Simulation summary

Calculations on hexagonal KLuO₂ (space group #194) with SevenNet-0 (machine-learned potential) yield a lowest zone-centre optic mode frequency (negative when imaginary) of 39.18 cm^-1.
In the lab, unstrained Au3Cu (ordered L1_2, Pm-3m) shows a band gap of 0 eV (metallic, no gap). With HSE06, we obtain for Au3Cu (space group Pm-3m) (-4.5% uniaxial strain along [111], other dimensions held) a calculated VBM–CBM gap of 0.00 eV.
Calculations on monoclinic barium thiosilicate (space group #11) with MS1 yield a formation enthalpy of -1.79 eV/atom.
Calculations on SrSnSe2 (space group R-3m) with PET-OMat-S (machine-learned potential) yield a lowest zone-centre optic mode frequency (negative when imaginary) of 46.14 cm^-1.
As measured, RbCuC2 (P4/mmm) has a volume of 24.47 Å³/atom (diffraction). Calculations on tetragonal RbCuC₂ (space group #123) with LDA+SOC yield a volume per atom of 22.9 Å3/atom.
Calculations on Ca3MoO6 (space group C2/m) with DD-RSH-CAM yield a calculated lowest direct band-gap energy E_dir of 4.846 eV.
With PBEsol, we obtain for rhombohedral CsKS (space group #166) a volume per atom of 37.9 Å3/atom.
With vdW-DF-C09, we obtain for orthorhombic In₂Al₂P₃N (space group #25) (remark: doubtful: it includes the strain energy of another functional's geometry) a formation enthalpy of -0.37 eV/atom.
Calculations on trigonal La₃Zr₂N₄ (space group #164) with r2SCAN yield a theoretical density of 6.969 g cm⁻³, an average nearest-neighbour interatomic distance of 2.392 Å, a unit-cell parameter a of 3.400 Å, a lattice parameter c of 15.59 Å and a first-shell ⟨d⟩ at the La site of 2.580 Å.
With PBEsol, we obtain for Ca2Rh2Zn (space group Immm) a formation enthalpy of -0.41 eV/atom.
With PBEsol, we obtain for orthorhombic WMo₂VC₄ (space group #25) a volume per atom of 9.9 Å3/atom.
With PBEsol, we obtain for tetragonal gallium phosphate (space group #82) (+0.5% strain applied along the [110] axis) a strain energy Es of 0.005 meV atom⁻¹ and a uniaxial normal stress (compression negative) of 0.178 GPa.